Computed values

1. Rb$_2$S$_3$ (space group Cmc2$_1$): DFT (PBE) lattice constant a 7.564 Å, lattice constant b 10.70 Å, lattice constant c 7.940 Å, density 2.762 g/cm³, mean distance to the nearest neighbour 2.591 Å, shortest distance from Rb to its first shell of neighbours 3.276 Å [expt.: a = 7.513, b = 10.375, c = 7.769 Å (diffraction, on the paper's own axes), density 2.68 g/cm³]
2. Sr$_3$Ti$_2$SnO$_9$ (space group P4/mmm), uniaxial [100] strain of -2.4%: DFT (PBEsol) (remark: doubtful) hole mass (harmonic mean over directions) 1.155 m_e
3. Ta$_2$W$_3$ (space group Fmmm), (010)-plane biaxial strain: -1.2%: EAM (force field) volume 16.3 Å³/atom
4. ZrC (space group P6$_3$/mmc): r2SCAN+rVV10 bulk modulus 231 GPa [expt.: ZrC (Fm-3m): bulk modulus 206 GPa (298 K)]
5. BiMnO$_3$ (space group R3c): vdW-DF-C09 density of states within about 0.2 eV of the Fermi level 0.139 states/eV per atom, spin polarisation near the Fermi level 93.33 %, largest spin moment on one atom 3.626 μB [expt.: BiMnO3 (monoclinic perovskite, C2): ordered moment 3.2 μB (for Mn, 20 K, neutron powder diffraction)]
6. ScInAlN3 (space group Cm), -3.6% biaxial strain in the (001) plane, other dimensions held: DFT (PBEsol) hole mass (harmonic mean over directions) 0.997 m_e, energy relative to the unstrained cell 48.29 meV/atom, mean in-plane stress, positive in tension -21.60 GPa
7. InGaSe$_2$ (space group P3m1), uniaxial [11$\bar{2}$0] strain of -3%: rev-vdW-DF2 mean transverse strain 0.734 %
8. PdCoGe$_4$ (space group R$\bar{3}$m), pressure: 10 GPa: LAK density of states within about 0.2 eV of the Fermi level 0.236 states/eV per atom
9. Fe$_4$Co$_3$Pd (space group P4/mmm): MACE-MPA-0 (machine-learned potential) formation energy -0.02 eV/atom
10. Sn$_2$Ge$_5$Si$_5$ (space group P1): GFN1-xTB (tight binding) volume 24.3 Å³/atom
11. WMo (space group Pmm2): DFT (PBEsol) longest distance from W to its first shell of neighbours 2.725 Å
12. W$_2$Mo$_2$S$_3$Se$_5$ (space group Cm), (100)-plane biaxial strain: +1%: PET-OMat-S+D3(BJ) (machine-learned potential) volume 19.2 Å³/atom